Calculated properties

r2SCAN run on rhombohedral V7 Zn1 (R-3m), substitutional Mg on the Zn site, substitution level 1/4 finished: cell length a = 8.571 Å, c lattice constant = 10.15 Å, mean distance between the dopant and its 14 nearest neighbours = 2.821 Å, per-atom volume change ΔV/V0 = 1.128 %
r2SCAN run on orthorhombic Mg1 Ni1 Si1 (Pnma), substitutional Fe on the Ni site, substitution level 1/8 finished: cell length a = 6.370 Å, unit-cell parameter b = 3.944 Å, c lattice constant = 6.697 Å, mean distance between the dopant and its 4 nearest neighbours = 2.281 Å, per-atom volume change ΔV/V0 = -0.304 %
r2SCAN run on V3Cr (P4/mmm), Ti substituting for V (14-fold site), 1 in 24 finished: cell length a = 2.934 Å, c lattice constant = 5.956 Å, mean distance between the dopant and its 14 nearest neighbours = 2.750 Å, per-atom volume change ΔV/V0 = 0.804 %
r2SCAN run on triclinic As5 Ga1 In7 P3 (P1) finished: cell length a = 4.225 Å, unit-cell parameter b = 7.318 Å, c lattice constant = 14.65 Å
r2SCAN run on hexagonal As1 Pd1 Sr1 (P6_3/mmc) finished: cell length a = 4.280 Å, c lattice constant = 8.976 Å; vs experimental value: a = 4.242, c = 9.01 Å (295 K, powder XRD)
r2SCAN run on davemaoite (CaSiO3) (Pm-3m), substitutional Co on the Ca site, substitution level 1/7 finished: cell length a = 3.561 Å
r2SCAN run on CsCl-type FeSi, substitutional Ti on the Si site, substitution level 1/16 finished: cell length a = 2.738 Å, mean distance between the dopant and its 8 nearest neighbours = 2.417 Å, per-atom volume change ΔV/V0 = 1.162 %
HSE06 run on H4NF-III finished: cell length a = 3.280 Å, density = 1.743 g/cm3, average nearest-neighbor distance = 1.163 Å, average distance from F to its 4 nearest neighbors = 1.806 Å; vs experimental value: H4NF (solid, P63mc): density 1 g/cm³ (298 K)
r2SCAN run on Ag2 Cl6 Hf1, 2D sheet finished: cell length a = 6.729 Å, out-of-plane distance between the outermost atoms = 2.878 Å
PBEsol run on Tb2NiAs2 (P63/mmc) finished: cell length a = 4.058 Å, c lattice constant = 14.01 Å
r2SCAN run on tetragonal In2 Pt9 Zn1 (P4/mmm) finished: cell length a = 3.983 Å, c lattice constant = 11.88 Å
r2SCAN run on orthorhombic Au3 Pt1 (Pmm2), substitutional Co on the Pt site, substitution level 1/8 finished: cell length a = 2.901 Å, unit-cell parameter b = 4.782 Å, c lattice constant = 4.867 Å, mean distance between the dopant and its 12 nearest neighbours = 2.852 Å, per-atom volume change ΔV/V0 = -0.350 %